DFT results

rhombohedral perovskite BaCeO3; DFT (r2SCAN); energy of the next conduction band above the lowest one: 0.00 eV; effective hole mass: 1.7 m₀; m*_DOS,h: 3.0 m₀; effective DOS N_v (T = 300 K): 1.3e+20 cm⁻³; E(VB) − E(VB−1): 0.00 eV
RaSbO2At (Cmcm, No. 63); r²SCAN+rVV10; electron DOS effective mass: 1.1 m₀; N_C (300 K): 3e+19 cm⁻³; energy of the next conduction band above the lowest one: 0.89 eV; effective hole mass: 2.7 m₀; m*_DOS,h: 4.7 m₀; effective DOS N_v (T = 300 K): 2.6e+20 cm⁻³
Ba3P2O (Pbam, No. 55); r²SCAN+rVV10; electron DOS effective mass: 1.7 m₀; N_C (300 K): 5.5e+19 cm⁻³; energy of the next conduction band above the lowest one: 0.03 eV; effective hole mass: 0.66 m₀; m*_DOS,h: 1.2 m₀; effective DOS N_v (T = 300 K): 3.1e+19 cm⁻³
CuMgCr4Se8 (F-43m, No. 216); DFT (r2SCAN); net magnetization: 0.8 μ_B/atom
LaNbB4 (P6/mmm); DFT (r2SCAN); volume per atom: 11 Å³/atom
K2SnP2 (Ibam); r²SCAN+rVV10; nearest-neighbour bond length d(Sn–P): 2.53 Å; nearest-neighbour bond length d(K–P): 3.27 Å
Mg4AgGa3 (Pmma); DFT (r2SCAN); free-carrier plasma frequency: 7.06 eV; rms electron group velocity at E_F: 10.4 ×10⁵ m/s; product of resistivity and mean free path: 11.0 ×10⁻¹⁶ Ω m²; ħω_p,min: 6.61 eV; ω_p,max: 7.45 eV; ρ_0λ along the best axis: 10.2 ×10⁻¹⁶ Ω m²
Ni2FeGeO6 (P1, No. 1); r²SCAN+U shifted to the HSE06 gap; calculated blueshift of the absorption onset from the bandgap: 0.05 eV; E_onset (direct absorption, α = 10/μm): 2.25 eV; α_dir(589 nm): 0.98 per μm; limiting efficiency of a 0.5-micrometre-thick solar cell based on the direct absorption spectrum: 20.1 %
La5Pt2Sn (I4/mcm, No. 140); DFT (r2SCAN); average QTAIM charge of La: 1.21 e; average QTAIM charge of Pt: -2.03 e; average QTAIM charge of Sn: -1.99 e
ZnMn4O8 (R-3m, No. 166); r²SCAN+U shifted to the HSE06 gap; refractive index at 589 nm (E ⊥ c): 2.87; c-axis refractive index at 589 nm: 2.14
YBiFe2O6 (R3, No. 146); r²SCAN+U shifted to the HSE06 gap; refractive index at 589 nm (E ⊥ c): 2.49; c-axis refractive index at 589 nm: 2.39
half-Heusler DyPtSb; DFT (r2SCAN); B_0: 110 GPa
PrTeI (Pmmn, No. 59); hybrid DFT (HSE06) (remark: 4f levels left out); calculated bandgap energy: 0.9 eV
MgGa2As2 (P2/m, No. 10); DFT (r2SCAN); Ga 4s projected DOS at the Fermi level (states/eV per Ga atom): 0.013; Ga 4p projected DOS at the Fermi level (states/eV per Ga atom): 0.030; As 4s projected DOS at the Fermi level (states/eV per As atom): 0.002; As 4p projected DOS at the Fermi level (states/eV per As atom): 0.064
BiFeO3 (C2/c); r²SCAN+U; d ln μ/d ln V of the magnetic moment μ: 0.11; bulk modulus (K): 116 GPa; vs experimental value: BiFeO3 (R3c): bulk modulus = 100 GPa (powder, synchrotron XRD in a diamond anvil cell at room temperature)
K2NaBP2 (C2/m, No. 12); hybrid DFT (HSE06); calculated bandgap energy: 2.5 eV